{"compound": "MnRuSn4", "space_group": "I422", "method": "DFT-LDA", "net magnetic moment [μB/atom]": 0.47}
{"compound": "Sn2Ge2STe3", "space_group": "R3m", "method": "r²SCAN", "lowest optical phonon at the zone centre (negative if imaginary) [cm⁻¹]": 36.19, "mean lattice thermal conductivity at 300 K [W/(m K)]": 1.064, "lattice thermal conductivity across the c axis at 300 K [W/(m K)]": 1.320, "lattice thermal conductivity along the c axis at 300 K [W/(m K)]": 0.552, "mean lattice thermal conductivity at 300 K with a single isotope of each element [W/(m K)]": 1.071}
{"compound": "ZnHgTe2", "space_group": "P3m1, #156", "system": "(11-20)-plane biaxial strain: +1.5%", "method": "SevenNet-l3i5 (machine-learned potential)", "volume [Å³/atom]": 33.7}
{"compound": "ScW", "space_group": "P4/nmm, #129", "method": "r²SCAN", "density [g/cm³]": 9.601, "mean distance to the nearest neighbour [Å]": 2.784, "lattice constant a [Å]": 3.233, "lattice constant c [Å]": 7.571, "mean distance from the Sc site to its 14 nearest neighbours [Å]": 3.288}
{"compound": "CdZn2SeTe2", "space_group": "I-4m2, #119", "method": "vdW-DF3-opt2", "volume [Å³/atom]": 28.6}
{"compound": "In2Ga2S3Se", "space_group": "R3m, #160", "method": "rVV10", "formation energy [eV/atom]": -0.62}
{"compound": "FeAuF6", "space_group": "R-3, #148", "system": "(10-10)-plane biaxial strain: +1.6%", "method": "HSE", "remark": "without LO-TO splitting", "highest zone-center phonon frequency [cm-1]": 586}
{"compound": "NbRu3Co2", "space_group": "P-6m2, #187", "method": "rMS-RPBEl", "density of states within about 0.2 eV of the Fermi level [states/eV per atom]": 1.021, "spin polarisation near the Fermi level [%]": 10.28, "largest spin moment on one atom [μB]": 1.336}
{"compound": "cubic perovskite SrFeO3", "system": "+4.5% strain applied along the [001] axis", "method": "vdW-DF", "net magnetic moment [μB/atom]": 0.72, "experiment": "unstrained SrFeO3 (Pm-3m): saturation moment per atom 0.7 μB (in a saturating field, 4 K, pulsed-field magnetization along [111])"}
{"compound": "MgCd2Zn5Te8", "space_group": "P3m1, #156", "method": "GGA-PBEsol", "volume [Å³/atom]": 30.1}
{"compound": "Ag2ZnPbTe4", "space_group": "I-42m, #121", "system": "at p = 3 GPa", "method": "PET-OMat-S (machine-learned potential)", "remark": "without LO-TO splitting", "highest zone-center phonon frequency [cm-1]": 194}
{"compound": "TiAl7", "space_group": "P2/m, #10", "method": "TPSS", "remark": "doubtful", "density of states within about 0.2 eV of the Fermi level [states/eV per atom]": 0.512}
{"compound": "Si", "space_group": "Ia-3, #206", "system": "(001)-plane biaxial strain: -0.8%", "method": "GGA-PBEsol", "volume [Å³/atom]": 17.7, "experiment": "unstrained Si (Ia-3): volume 18.26 Å³/atom (diffraction)"}
{"compound": "RbLi5H4At2", "space_group": "C222, #21", "method": "PET-MAD-S 1.6 (machine-learned potential)", "formation energy [eV/atom]": -0.57}
{"compound": "Ti2CSi MAX phase", "method": "revTPSS", "remark": "doubtful: it includes the strain energy of another functional's geometry", "formation energy [eV/atom]": -0.92}
{"compound": "Mg6ZnSe3Te4", "space_group": "R3m", "method": "AM05", "hole mass (harmonic mean over directions) [m_e]": 0.567}
{"compound": "W2MoGeC4", "space_group": "P3m1, #156", "system": "(11-20)-plane biaxial strain: -1%", "method": "AM05", "density of states within about 0.2 eV of the Fermi level [states/eV per atom]": 0.527}
{"compound": "YNiC2", "space_group": "Amm2, #38", "method": "RPA@r²SCAN", "formation energy [eV/atom]": -0.42}
{"compound": "AlP", "space_group": "P42/mnm", "system": "+3% biaxial strain in the (100) plane", "method": "SG4", "energy relative to the unstrained cell [meV/atom]": 12.92, "mean in-plane stress, positive in tension [GPa]": 3.781}
{"compound": "NbMoCN", "space_group": "R3m, #160", "system": "at p = 10 GPa", "method": "optB86b-vdW", "volume [Å³/atom]": 10.5}
{"compound": "2H-NbSe2", "space_group": "P6_3/mmc, #194", "system": "+3% [1-100]/[0001] shear strain", "method": "rVV10", "density of states within about 0.2 eV of the Fermi level [states/eV per atom]": 1.010, "energy relative to the unstrained cell [meV/atom]": 0.323, "shear stress [GPa]": 0.142}
{"compound": "Mg3Sc3Pt2", "space_group": "P-62m, #189", "method": "HSE", "remark": "doubtful", "density of states within about 0.2 eV of the Fermi level [states/eV per atom]": 0.434}
{"compound": "Sr2AgAuO4", "space_group": "C2/m, #12", "method": "r²SCAN", "volume [Å³/atom]": 15.6}
{"compound": "Mo2TiSi3", "space_group": "Amm2", "system": "+1.5% uniaxial strain along [010]", "method": "r²SCAN", "density of states within about 0.2 eV of the Fermi level [states/eV per atom]": 0.143, "energy relative to the unstrained cell [meV/atom]": 3.078, "uniaxial stress, positive in tension [GPa]": 4.523}